Within PBE, Fe2TiGa [Fm-3m] is found to have an atomic volume of 12.4 Å3/atom. Experimentally, it has a volume of 12.54 Å³/atom (diffraction).
Within r2SCAN+rVV10, As1 Cu1 Ga1 Ti1 [P4/nmm] is found to have an atomic volume of 15.0 Å3/atom.